Simulation summary

Within DFT-LDA, CsNaPb2I6 [P4/mmm] is found to have an orientationally averaged effective hole mass (harmonic average) of 0.119 m_e.
Within DFT (PBEsol), La2O2Se [P-3m1] (remark: without LO-TO splitting) is found to have an ω_max(Γ) of 387 1/cm.
MnTiO2Br2 [Pmm2, orthorhombic] (under uniaxial strain of +2% in the [100] direction) was studied in DFT-LDA, where its atomic volume equals 17.7 Å³/atom.
ordered In0.5Ga0.25Al0.25P [R3m, rhombohedral] was studied in DFT (PBE), where its lattice parameter a equals 4.051 Å, its c-axis lattice parameter equals 39.79 Å, its density equals 3.967 g/cm³ and its mean nearest-neighbor separation equals 2.430 Å.
Within PET-MAD-S 1.6 (machine-learned potential), Mg2ZnN2 [I4/mmm, tetragonal] is found to have a formation enthalpy of -0.66 eV/atom.
When unstrained MoS2 (R3m) is measured, the volume is 17.68 Å³/atom (diffraction). Within GFN1-xTB (tight binding), rhombohedral MoS2 (under uniaxial strain of +3.6% in the [11-20] direction) (remark: doubtful: it relaxed to a cell whose proportions differ from the given one's by over 8%) is found to have an atomic volume of 18.2 Å³/atom.
Within DFT (r2SCAN), InAl3 [Cmmm] is found to have a density of electronic states g(E) within roughly 0.2 eV on either side of the Fermi level of 0.380 states/eV per atom and an average vF of 12.03 10⁵ m/s.
HfTiO2 [P-6] was studied in SevenNet-l3i5 (machine-learned potential), where its formation enthalpy equals -2.49 eV/atom.
Experimentally, Ni3Sn4 (C2/m) has a = 12.214, b = 4.06, c = 5.219 Å (diffraction, on the paper's own axes) and a density of 8.65 g/cm³ (298 K). Ni3Sn4 [C2/m, monoclinic] was studied in DFT (PBEsol), where its lattice parameter a equals 12.12 Å, its unit-cell parameter b equals 4.034 Å, its c-axis lattice parameter equals 5.187 Å, its density equals 8.838 g/cm³, its mean nearest-neighbor separation equals 2.570 Å and its angle β between the conventional lattice vectors a and c equals 105.3 °.
Ge5Si [Imm2, orthorhombic] (-3% [100] uniaxial strain, lateral dimensions fixed) was studied in DFT (PBEsol) (remark: doubtful: the gap is so narrow that the bands may be crossed or inverted), where its calculated Eg equals 0.06 eV.
Within DFT (PBE), Sr2HfSnO6 [I4/m, tetragonal] is found to have a lattice parameter a of 5.769 Å, a c-axis lattice parameter of 8.304 Å, a density of 6.831 g/cm³, a mean nearest-neighbor separation of 2.188 Å, a minimum first-shell coordination distance d_min of Sr of 2.636 Å and a distance from strontium to the furthest atom in its first coordination sphere of 2.885 Å.
TaW3Si3Ge [Pmm2] was studied in DFT (PBE), where its density of electronic states g(E) within roughly 0.2 eV on either side of the Fermi level equals 0.553 states/eV per atom.